Computed values

Calculations on a (100) slab of europium palladium germanide EuPdGe₃ (I4mm, no. 107) (6.6 Å thin film) with HSE06 yield a calculated energy gap of 0.00 eV.
Calculations on TaMo5 (C2/m) with HSE06 yield a calculated energy gap of 0.00 eV.
With HSE06+D3(BJ), we obtain for the bismuth sulfide Bi₄S₃ (C2/m, no. 12) a calculated energy gap of 0.00 eV.
With HSE06@PBE, we obtain for BiSeI (Pnma, no. 62) a calculated energy gap of 2.24 eV. Experiment gives BiSeI (Pnma) an optical gap of 1.3 eV (light polarised E parallel to c).
With HSE06, we obtain for a (100) slab of calcium cobalt nickel germanide CaCoNiGe₂ (I4̄m2, no. 119) (4.0 Å thin film) a calculated energy gap of 0.00 eV.
Calculations on the (100) surface of BaTiRhP2 (I-4m2) (3.9 Å film) with r2SCAN yield a calculated energy gap of 0.00 eV.
Calculations on a 2D slab of 1T-TaTe₂ (P3̄m1, no. 164) (2 ML) with LDA (VWN) yield a calculated energy gap of 0.00 eV. As measured, bulk TaTe2 (C2/m) has a band gap of 0 eV (metallic, no gap).
With r2SCAN, we obtain for the (101) intermetallic Fe₄Pt₅Ni surface (P4/mmm, no. 123) (10.6 Å thin film) a calculated energy gap of 0.00 eV.
Calculations on bcc Cr with HSE06 yield a calculated energy gap of 0.00 eV. When it is measured, the band gap is 0 eV (a metal, no gap).
With HSE06, we obtain for La₄PSe₃ (I4/mmm, no. 139) a calculated energy gap of 0.00 eV.
With HSE06, we obtain for the (001) intermetallic CaRhSn₂ surface (Cmcm, no. 63) (3.7 Å thin film) a calculated energy gap of 0.00 eV.
Calculations on the lanthanum yttrium iridium oxide LaY₅Ir₂O₁₄ (C2/m, no. 12) with r2SCAN yield a calculated energy gap of 0.00 eV.
With PBEsol+DMFT, we obtain for the (101̄0) intermetallic IrNi₅ surface (P6̄2m, no. 189) (7.5 Å thin film) a calculated energy gap of 0.00 eV.
Calculations on a (001) slab of hafnium titanium nitride Hf₂Ti₂N₃ (C2/m, no. 12) (15.2 Å thin film) with OFR2 yield a calculated energy gap of 0.00 eV.
With r2SCAN, we obtain for a (010) slab of bismuth indium selenide BiIn₃Se₆ (P2₁/m, no. 11) (4.1 Å thin film) a calculated energy gap of 1.76 eV.
Calculations on a (100) thin film of TaAsO₅ (roughly 10 angstroms thick, using the ordered phase's crystallographic axes, outermost oxygen atoms replaced by sulfur) with r2SCAN yield a calculated energy gap of 1.68 eV.